First-principles data

AlB$_{2}$N$_{3}$ [I$\bar{4}$m2, No. 119] was studied in GGA-PBEsol, where its atomic volume equals 7.3 Å³ per atom.
Within GGA-PBEsol, ScAuGe [P63mc] (-1.5% biaxial strain in the (0001) plane) is found to have an atomic volume of 17.9 Å³ per atom. Measurements on unstrained ScAuGe (P63mc) find a volume of 18.34 Å³/atom (diffraction).